At the PBEsol level, bcc Li (under biaxial strain of -4.5% in the (001) plane) shows a DOS within ~0.2 eV of E_F of 0.493 states/eV per atom, a Fermi-surface average of v_F of 8.133 10⁵ m/s, an intraband plasma frequency ω_p (isotropic average) of 6.669 eV, a bare in-plane plasma frequency ω_p,ab of 6.690 eV, a Drude ħω_p (c-axis component) of 6.628 eV and a ρ_0λ averaged over transport directions of 9.436 10⁻¹⁶ Ω m². Measurements on unstrained Li (Im-3m) find a plasma energy of 6.4 eV (Drude fit to optical data). At the vdW-DF level, CsCl-type CaTl (Pm-3m, No. 221) shows a DOS within ~0.2 eV of E_F of 0.543 states/eV per atom and a Fermi-surface average of v_F of 8.805 10⁵ m/s. At the WC level, HT-LiCoO2 shows a V/N of 8.0 Å³/atom. Experimentally, LiCoO2 (R-3m) has a volume of 8.04 Å³/atom (298 K, diffraction). At the GLLB-SC level, ordered Mg0.5Cd0.5Se (R-3m, No. 166) (remark: doubtful) shows a direction-averaged hole mass m_h (harmonic mean) of 0.992 m_e.